Ta3Nb3C2N4 (Cm), neutral vacancy on the Ta sublattice (next to 1 C and 5 N), supercell of 36 atoms by PBEsol => mean outward displacement of first-shell atoms from the defect site 0.096 Å, maximum host-atom displacement 0.129 Å
Ru2FePb intermetallic (Fm-3m), (110) face, 6.6 Å slab by PBEsol => average DOS within approximately ±0.2 eV of the Fermi level 1.198 states/eV per atom, spin polarization ratio near the Fermi energy 6.36 %, maximum local spin moment 3.013 μB
Sn2S3Se (Cm), Cl replacing S (site 5 of 6), Cl doping level: 16.7% by r2SCAN+D3(BJ) => lattice constant a 25.09 Å, lattice constant b 3.732 Å, unit-cell edge length c 6.484 Å, average distance from the dopant site to its 3 nearest neighbors 2.776 Å, volumetric strain based on volume per atom 2.704 %
Nb2Se3SBr4 (Cm) by PBE+D3(BJ) => volume 24.7 Å^3/atom
ilmenite-type LiAsO3, F replacing O, 1/24 substitution by PBE+D4 => total spin magnetic moment of the cell 1 μB, maximum local spin moment 0.410 μB
Ga4AlPAs4 (Cm), (010) surface, 6.0 Å film by HSE06@PBE => computed minimum direct band gap 1.350 eV
thorium telluride (ThTe3) (P21/m), 2D sheet, thickness 1 layer by SevenNet-l3i5+D3(BJ) (machine-learned potential) => cleavage energy 0.38 J m⁻²
ZrCl3 (P63/mcm), neutral Zr interstitial, 24-atom cell by LDA => average DOS within approximately ±0.4 eV of the Fermi level 0.502 states/eV per atom
GaAl2PAs2 (Cm), Te replacing P, Te doping level: 11.1% by r2SCAN => lattice constant a 13.21 Å, lattice constant b 3.981 Å, unit-cell edge length c 5.619 Å, average distance from the dopant site to its 4 nearest neighbors 2.665 Å, volumetric strain based on volume per atom 1.240 %
tetragonal SrTiO3 (I4/mcm) by PBE => lattice constant a 5.557 Å, unit-cell edge length c 7.897 Å, calculated density 4.997 g/cc, mean NN distance 2.111 Å, closest atom–atom distance 1.973 Å [expt.: a = 5.507, c = 7.796 Å (50 K); SrTiO3 (isometric, Pm-3m): density = 5.13 g/cm³ (single crystal)]
VTaC2 (R-3m), W substituting for V, 25% W by PBEsol => lattice constant a 3.067 Å, unit-cell edge length c 14.85 Å, average distance from the dopant site to its 6 nearest neighbors 2.151 Å, volumetric strain based on volume per atom 1.910 %
cadmium mercury sulfide (CdHgS2) (P3m1), neutral vacancy on the Hg sublattice (site 2 of 3), pure-element reservoirs, 36-atom supercell by WC => formation enthalpy 2.89 eV
willemite-II Si3N4 (I-43d), Bi substituting for Si, 1 in 12 by r2SCAN (remark: doubtful) => ΔE_sub 7.32 eV
NiCu2Al3 intermetallic (P-3m1) by PBEsol => bulk modulus B0 144 GPa
(110)-oriented Nb surface, 4.6 Å slab by PBEsol => computed bandgap 0.00 eV [expt.: bulk Nb (Im-3m): band gap = 0 eV (a metal, no gap)]
(100)-oriented In3P2As surface (I-4m2), 4.2 Å slab by PBEsol => surface energy per unit area 0.53 J m⁻²
tantalum nitride (TaN) (P-6m2), neutral interstitial B atom, -2.4% biaxial strain in the (0001) plane, 36-atom supercell by PBEsol => maximum host-atom displacement 0.072 Å
tantalum palladium sulfide (Ta2PdS6) (C2/m), neutral vacancy on the S sublattice (site 2 of 3), supercell of 27 atoms by PBE+D3(BJ) => average DOS within approximately ±0.4 eV of the Fermi level 0.260 states/eV per atom
Cu3Sn (P63/mmc), (0001) surface, 6.5 Å film by PBE => average DOS within approximately ±0.2 eV of the Fermi level 0.415 states/eV per atom
AuIn4 intermetallic (C2/m) by SevenNet-0 (machine-learned potential) => volume 25.9 Å^3/atom
Ni3Sn intermetallic (P63/mmc), (0001) face, 4.2 Å slab by PBEsol => surface energy per unit area 1.63 J m⁻²
Al2SbBi (Pm), neutral Sb-on-Al antisite (site 6 of 6), 24-atom cell, from the pure elements by PET-OMAD-S (machine-learned potential) => formation enthalpy 0.78 eV
WSTe (P63mc), sheet, 2 layers by HSE06@PBE => computed bandgap 0.58 eV
NiSi, (010) film, about 10 Å thick, with Pd for the outermost Ni by PBEsol => mean NN distance 2.330 Å, thickness d from the bottommost to the topmost atom 8.310 Å, minimum distance d_min from a substitution site to any atom in the rest of the slab 2.333 Å
SnSiS2Se2 (C2), neutral antisite Si on the Sn sublattice, 30-atom supercell at +3% (001) epitaxial strain ({110} in tetragonal indexing), pure-element chemical potentials by MS2 (remark: doubtful: it includes the strain energy of another functional's geometry) => formation enthalpy -0.34 eV
lanthanum aluminum hydride (LaAlH6) (R-3m), (11-20) face, 6.4 Å slab by PET-OMAD-S (machine-learned potential) => surface energy per unit area 0.24 J m⁻²
MgCd2PAs (P3m1), (11-20) surface, 6.3 Å film by PBEsol => conduction band minimum below the vacuum level 4.84 eV
Ge13Si3 (Cm), neutral interstitial H atom, 32-atom supercell, Ge-rich conditions by PBE => formation enthalpy 1.11 eV
(110)-oriented gamma TiAl surface, 12.0 Å slab by PBE => average DOS within approximately ±0.2 eV of the Fermi level 0.955 states/eV per atom
(001)-oriented orthorhombic GdScO3 surface, 5.4 Å slab by PBEsol => net magnetization 1.40 μB/atom
zinc-blende InP (F-43m), (110) surface, 4.2 Å film by PBE => surface energy per unit area 0.47 J m⁻² [expt.: surface energy = 0.86 J/m² ((110) face, fracture surface energy)]
Ge2BiSbTe5 (Cm) by HSEsol => computed minimum direct band gap 0.375 eV